We ran r²SCAN on LiGaCl4 (C2/m) (remark: doubtful: it includes the strain energy of another functional's geometry) and found that its ΔEf is -1.53 eV per atom.
We ran LDA on a free-standing 2D crystal of Bi2InSbTe6 (Pm) (1 ML) (remark: doubtful: it includes the strain energy of another functional's geometry) and found that its ΔEf is -0.12 eV per atom.
When ordered Ba0.5Sr0.5TiO3 (Imm2) is calculated with PBE, the ΔEf is -3.11 eV per atom.
We ran LDA on Hf2ZrSe4Te2 (C2/m) (remark: doubtful: it includes the strain energy of another functional's geometry) and found that its ΔEf is -1.15 eV per atom.
We ran PBE on Mo2Au (P-3m1) and found that its ΔEf is 0.44 eV per atom.
We ran PET-OMat-S (machine-learned potential) on MnFeTe2 (P-3m1) and found that its ΔEf is -0.03 eV per atom.
When SnGeS3Se (C2/m) is calculated with PET-OMAD-S (machine-learned potential), the ΔEf is -0.32 eV per atom.
We ran PBE on CoNiP2 (Pmma) and found that its ΔEf is -0.45 eV per atom.
We ran PBE on ordered Sn0.5Si0.5O2 (C2) and found that its ΔEf is -2.04 eV per atom.
We ran PET-MAD-S 1.6 (machine-learned potential) on InAl2PAs2 (I-4m2) and found that its ΔEf is -0.55 eV per atom.
When ordered Hf0.75Zr0.25O2 (I-42m) is calculated with PBE (remark: doubtful: it includes the strain energy of another functional's geometry), the ΔEf is -3.52 eV per atom.
We ran LDA on WOSe (P-6m2) and found that its ΔEf is -1.21 eV per atom.
We ran PBE+D3(BJ) on ordered InAs0.4Sb0.6 (R3m) and found that its ΔEf is -0.09 eV per atom.
When FeCoSi4 (R-3m) is calculated with PBEsol (remark: doubtful: it includes the strain energy of another functional's geometry), the ΔEf is -0.46 eV per atom.
We ran MACE-MPA-0+D3(BJ) (machine-learned potential) on a sheet of HfSnS2Se2 (Pm) (1 layer) and found that its ΔEf is -0.86 eV per atom.
We ran PBEsol on ordered SrZr0.5Ti0.5O3 (I4/m) and found that its ΔEf is -3.34 eV per atom.
When BaAgBi (P63/mmc) is calculated with PBEsol, the ΔEf is -0.67 eV per atom.
We ran MACE-MPA-0 (machine-learned potential) on a sheet of GeSb2Se4 (R3m) (1 layer) (remark: doubtful: it includes the strain energy of another functional's geometry) and found that its ΔEf is -0.24 eV per atom.
We ran PBEsol on CdHgSTe (P3m1) and found that its ΔEf is -0.32 eV per atom.
We ran LDA on Mg2CdZnS3O (Pm) and found that its ΔEf is -1.37 eV per atom.
When ordered Cs1.5K0.5AgBi (Pm) is calculated with PBE, the ΔEf is -0.33 eV per atom.
When GaAl5P6 (Pmm2) is calculated with LDA, the ΔEf is -0.60 eV per atom.
In experiments on LiH2OCl (Cmcm), the formation enthalpy is -712.5 kJ/mol (powder, 298.15 K, National Bureau of Standards evaluation of thermochemical measurements). When LiH2OCl (Cmcm) is calculated with LDA (remark: doubtful: it includes the strain energy of another functional's geometry), the ΔEf is -1.58 eV per atom.
We ran PBE+rVV10L on ScAlO3 (R3c) and found that its ΔEf is -3.31 eV per atom.
When TiO2 (phase not stated) is measured, the formation enthalpy is -944.7 kJ/mol, or -3.264 eV/atom (298 K). We ran PBE on pyrite-type TiO2 and found that its ΔEf is -2.81 eV per atom.
When GaAuS3 (Cc) is calculated with PBE (remark: doubtful: it includes the strain energy of another functional's geometry), the ΔEf is -0.24 eV per atom.
When Na2Ag4S3 (C2/m) is calculated with r²SCAN, the ΔEf is -0.53 eV per atom.
We ran AM05 on HfGeSiN4 (I212121) (remark: doubtful: it includes the strain energy of another functional's geometry) and found that its ΔEf is -0.85 eV per atom.
We ran PBE on Sr3CrN3 (P63/m) and found that its ΔEf is -0.84 eV per atom.
We ran PBE+D2 on K3S2O (P3) (remark: doubtful: it includes the strain energy of another functional's geometry) and found that its ΔEf is -1.14 eV per atom.
We ran PET-OMat-S (machine-learned potential) on GaSn (I-4m2) and found that its ΔEf is 0.04 eV per atom.
We ran PBE+D3(BJ) on a free-standing 2D crystal of CuNi2I6 (C2/m) (1 ML) (remark: not the ground state) and found that its ΔEf is -0.31 eV per atom.